Simulation summary

When GdMgGa (P$\bar{6}$2m) is calculated with r²SCAN, the normalized volume derivative of the magnetic moment, (V/M)(dM/dV) is 0.04 and the B is 61.7 GPa.

When TiBi (P6$_3$/mmc) is calculated with r²SCAN, the normalized volume derivative of the magnetic moment, (V/M)(dM/dV) is 4.26 and the B is 75.6 GPa.

When Hf$_3$Mn$_2$Si$_3$ (Cmcm) is calculated with r²SCAN, the normalized volume derivative of the magnetic moment, (V/M)(dM/dV) is 1.88 and the B is 135 GPa.

We ran r²SCAN on Sr4Ca3Ag (P4/mmm) and found that its normalized volume derivative of the magnetic moment, (V/M)(dM/dV) is 11.6 and its B is 16.5 GPa.

We ran r²SCAN on Zr$_2$Ti (Cmcm) and found that its normalized volume derivative of the magnetic moment, (V/M)(dM/dV) is 20.1 and its B is 90.8 GPa.

When Sc$_2$NiGeSi (C2/m) is calculated with r²SCAN, the normalized volume derivative of the magnetic moment, (V/M)(dM/dV) is 0.21 and the B is 120 GPa.

We ran r2SCAN+U on Zn$_3$Cr$_3$O$_8$ (R$\bar{3}$m) and found that its normalized volume derivative of the magnetic moment, (V/M)(dM/dV) is 0.31 and its B is 193 GPa.

When ScAgGa (P$\bar{6}$m2) is calculated with r²SCAN, the normalized volume derivative of the magnetic moment, (V/M)(dM/dV) is -0.85 and the B is 90.0 GPa.

When MnAu$_3$ (I4/mmm) is calculated with r²SCAN, the normalized volume derivative of the magnetic moment, (V/M)(dM/dV) is 0.28 and the B is 138 GPa.

When CoNi (Pmmn) is calculated with r²SCAN, the normalized volume derivative of the magnetic moment, (V/M)(dM/dV) is 0.57 and the B is 223 GPa.

We ran r2SCAN+U on VO$_2$(M2) and found that its normalized volume derivative of the magnetic moment, (V/M)(dM/dV) is 0.72 and its B is 209 GPa. Measurements on VO2 (C2/m) find a bulk modulus of 129.1 GPa (nanostructure, X-ray diffraction in a diamond anvil cell).

When Sr3Ca5Mn3Fe5O24 (P1) is calculated with r2SCAN+U, the normalized volume derivative of the magnetic moment, (V/M)(dM/dV) is 0.38 and the B is 170 GPa.

We ran r²SCAN on Ti$_2$Fe$_2$RhIrGa$_2$ (P$\bar{4}$m2) and found that its normalized volume derivative of the magnetic moment, (V/M)(dM/dV) is 9.70 and its B is 211 GPa.

When Fe$_4$Rh$_5$Cu (P4/mmm) is calculated with r²SCAN, the normalized volume derivative of the magnetic moment, (V/M)(dM/dV) is 0.26 and the B is 213 GPa.

We ran r²SCAN on MoMn$_2$GaN (P4/mmm) and found that its normalized volume derivative of the magnetic moment, (V/M)(dM/dV) is 1.11 and its B is 155 GPa.

We ran r2SCAN+rVV10 on La6PtTe2 (P-62m) and found that its normalized volume derivative of the magnetic moment, (V/M)(dM/dV) is 8.94 and its B is 47.5 GPa.

When Sc2Zr3Al3 (Pm) is calculated with r²SCAN, the normalized volume derivative of the magnetic moment, (V/M)(dM/dV) is 1.37 and the B is 89.0 GPa.

We ran r²SCAN on HfZrCoAs (P21/m) and found that its normalized volume derivative of the magnetic moment, (V/M)(dM/dV) is 5.03 and its B is 142 GPa.

When HfZrZn$_4$ (F$\bar{4}$3m) is calculated with r²SCAN, the normalized volume derivative of the magnetic moment, (V/M)(dM/dV) is 0.43 and the B is 118 GPa.

When Cr$_2$MnFeAl$_2$ (P4mm) is calculated with r²SCAN, the normalized volume derivative of the magnetic moment, (V/M)(dM/dV) is 1.20 and the B is 96.6 GPa.

We ran r²SCAN on Ti$_2$CoPdCu$_2$Al$_2$ (P$\bar{4}$m2) and found that its normalized volume derivative of the magnetic moment, (V/M)(dM/dV) is 1.44 and its B is 157 GPa.

We ran r²SCAN on Zr$_2$V$_3$Ge$_4$ (Pnma) and found that its normalized volume derivative of the magnetic moment, (V/M)(dM/dV) is 9.66 and its B is 135 GPa.

When Ba$_2$Ru$_3$O$_9$ (I23) is calculated with r²SCAN, the normalized volume derivative of the magnetic moment, (V/M)(dM/dV) is 1.36 and the B is 95.4 GPa.

When V$_2$Ir$_3$Zn (P4/mmm) is calculated with r²SCAN, the normalized volume derivative of the magnetic moment, (V/M)(dM/dV) is 2.91 and the B is 252 GPa.

When CoAu4Zn5 (P4/mmm) is calculated with r²SCAN, the normalized volume derivative of the magnetic moment, (V/M)(dM/dV) is 0.92 and the B is 135 GPa.

We ran r²SCAN on CeRh2B2C (I4/mmm) and found that its normalized volume derivative of the magnetic moment, (V/M)(dM/dV) is 3.36 and its B is 205 GPa.

When Ni$_8$In$_2$As (P4/mmm) is calculated with r²SCAN, the normalized volume derivative of the magnetic moment, (V/M)(dM/dV) is 5.49 and the B is 173 GPa.

We ran r²SCAN on V$_3$GaCN (P$\bar{3}$m1) and found that its normalized volume derivative of the magnetic moment, (V/M)(dM/dV) is 4.17 and its B is 187 GPa.

When CoIn5 (I4/mcm) is calculated with r²SCAN, the normalized volume derivative of the magnetic moment, (V/M)(dM/dV) is 4.61 and the B is 52.4 GPa.

We ran r²SCAN on Cr$_{23}$C$_6$ (Fm$\bar{3}$m) and found that its normalized volume derivative of the magnetic moment, (V/M)(dM/dV) is 6.23 and its B is 71.6 GPa.

We ran r²SCAN on Cu$_2$RuGa (P4/mmm) and found that its normalized volume derivative of the magnetic moment, (V/M)(dM/dV) is 1.94 and its B is 181 GPa.

We ran r²SCAN on YRh$_2$Bi (P4/mmm) and found that its normalized volume derivative of the magnetic moment, (V/M)(dM/dV) is 4.62 and its B is 126 GPa.